DFT results

orthorhombic ZnGeN2 (Pna2_1, #33) / r2SCAN / bulk modulus: 186 GPa
Li3Al2 (R-3m, #166) / PBE / bulk modulus: 39 GPa
ZrPdAl (P-62m) / r2SCAN / bulk modulus: 146 GPa
RbTlPbS2 (P2_1/m, #11) / r²SCAN+rVV10 / bulk modulus: 23 GPa
TlCl (Cmcm) / r²SCAN+rVV10 / bulk modulus: 24 GPa [observed: TlCl (Pm-3m): bulk modulus 24 GPa (adiabatic)]
CaPt2B (P6_222, #180) / r2SCAN / bulk modulus: 145 GPa
CaMo2B6 (R-3m, #166) / PBE / bulk modulus: 214 GPa
Gd2Ru6BC (Fm-3m, #225) / r2SCAN / bulk modulus: 213 GPa
HfVC (P4/nmm) / r2SCAN / bulk modulus: 198 GPa
cubic double perovskite Ba2MgWO6 / r2SCAN / bulk modulus: 136 GPa [observed: bulk modulus 137 GPa (powder, high-pressure equation of state)]
CaRh2Si2 (I4/mmm, #139) / r2SCAN / bulk modulus: 131 GPa
AcThS3 (Pnma, #62) / r²SCAN+rVV10 / bulk modulus: 90 GPa